Calculated properties

Calculations on LaMoN3 [Pna21] with r2SCANh yield a calculated band gap E_g of 1.77 eV.
With HSE06, we obtain for Ta4Pt5Ge5 [P212121] a calculated band gap E_g of 0.00 eV.
Calculations on Cu2WO6 [P42/mnm] with r2SCAN yield a calculated band gap E_g of 0.61 eV.
Calculations on LiVCo2 [Fm-3m] with PBEsol yield a calculated band gap E_g of 0.00 eV.
Calculations on AlMoNbO₇ [P2/c] with r2SCAN+rVV10 yield a calculated band gap E_g of 2.98 eV.
With HSE06, we obtain for Hg5W18O54 [Cm] a calculated band gap E_g of 0.75 eV.
Experimentally, ScVO4 (I41/amd) has an optical gap of 3.49 eV (77 K, lowest band of the luminescence excitation spectrum). With HSE06, we obtain for zircon-type ScVO4 [I41/amd] a calculated band gap E_g of 4.16 eV.
Calculations on Fe₂MoO₆ [Cmc2₁] with HSE06 yield a calculated band gap E_g of 3.66 eV.
Calculations on BaSbTe₄Zn [Pnnm] with r2SCAN+rVV10 yield a calculated band gap E_g of 0.77 eV.
With r2SCAN+rVV10, we obtain for AgCu₂O₄Sb [P2/c] a calculated band gap E_g of 0.08 eV.
With HSE06, we obtain for GaInS₄Zn [P2₁/m] a calculated band gap E_g of 2.94 eV.
Calculations on Be₇H₂₀Mg₃ [P2₁] with r2SCANh yield a calculated band gap E_g of 5.67 eV.
With HSE06, we obtain for CaCO3 [P21/c] a calculated band gap E_g of 7.61 eV.
Calculations on MoN₂V [P6₃/mmc] with r2SCAN yield a calculated band gap E_g of 0.00 eV.
Calculations on Bi₂SbSe₅ [P2/c] with r2SCAN+rVV10 yield a calculated band gap E_g of 0.00 eV.
With DD-r2SCANH with spin-orbit coupling, we obtain for PbWS4 [I41/a] a calculated band gap E_g of 1.47 eV.
With r2SCAN+rVV10, we obtain for HfSn2O6 [P21/c] a calculated band gap E_g of 2.06 eV.
Calculations on MoO₈Ta₂ [Cm] with HSE06 yield a calculated band gap E_g of 2.51 eV.
With HSE06, we obtain for ScAl3C3 [Pnma] a calculated band gap E_g of 0.88 eV.
With r2SCAN+rVV10, we obtain for Ge₃MoSe₆ [P1̄] a calculated band gap E_g of 0.80 eV.
With r2SCAN, we obtain for Ge₅Ti₆ [Ibam] a calculated band gap E_g of 0.00 eV.
With r2SCAN, we obtain for N₃NiTi₂V₂ [P3] a calculated band gap E_g of 0.00 eV.
Calculations on Cl₁₃Li₆Ta₃ [Fm3̄m] with r2SCAN yield a calculated band gap E_g of 1.54 eV.
Calculations on Au₂Mn₂Te [I4̄m2] with r2SCAN+rVV10 yield a calculated band gap E_g of 0.00 eV.